Calculated properties

Task: estimate the DFT (PBEsol) result for CsAlS2 in Ama2.
Answer: static permittivity 8.1

Q: What does TASK give for rhombohedral Ga₂NP in R3m, rhombohedral (under uniaxial strain of -2% in the [11̄00] direction)?
A: The density of states within about 0.2 eV of the Fermi level is 0.041 states/eV per atom.

Task: estimate the HSE06 hybrid DFT result for tetragonal Mg₃Hg₂Se₅ in I4̄m2, tetragonal.
Answer: lowest optical phonon at the zone centre (negative if imaginary) 23.08 cm⁻¹

Q: What does MACE-MPA-0 (machine-learned potential) give for monoclinic NiPt₅Cu₄Ga₂ in C2/m, monoclinic?
A: The energy of formation is -0.35 eV per atom.

Q: What does DFT (PBEsol) give for L12 VPd₃ (under biaxial strain of +2.4% in the (111) plane) (remark: not the ground state)?
A: The volume is 14.6 Å³ per atom.
Measurements on unstrained VPd3 (I4/mmm) find a volume of 14.34 Å³/atom (diffraction).

Task: estimate the DFT (PBEsol) result for tetragonal CsKAl₂Pb₂ in P4mm, tetragonal.
Answer: bulk modulus 15 GPa

Q: What does r²SCAN+D3(BJ) give for GaAlO3 in R3m (at 1 GPa)?
A: The volume is 9.7 Å³ per atom.

Q: What does r²SCAN+SOC give for ScCo2Pb in Fm-3m?
A: The density of states within about 0.2 eV of the Fermi level is 0.759 states/eV per atom, the largest spin moment on one atom is 1.121 μB and the largest orbital moment on one atom, in size is 0.053 μB.

Task: estimate the DFT (PBEsol) result for trigonal InAl₃Sb₂P₂ in P3m1, trigonal.
Answer: elastic constant C44 24.49 GPa, Poisson's ratio (Hill average) 0.287, Vickers hardness (empirical estimate) 4.637 GPa, longitudinal speed of sound in a polycrystal 5.053 km/s, transverse speed of sound in a polycrystal 2.761 km/s and elastic Debye temperature 310.1 K

Task: estimate the DFT (PBEsol) result for Ir3PtGe4 in P4/mmm.
Answer: volume 14.6 Å³ per atom

Task: estimate the HSE06 hybrid DFT result for tetragonal CuGa₂AsS₂ in I4̄m2, tetragonal (under uniaxial strain of -2% in the [100] direction).
Answer: theoretical band gap 1.14 eV

Task: estimate the PET-OMat-S (machine-learned potential) result for orthorhombic Ni₂GeSi in Pmn2₁, orthorhombic.
Answer: bulk modulus 149 GPa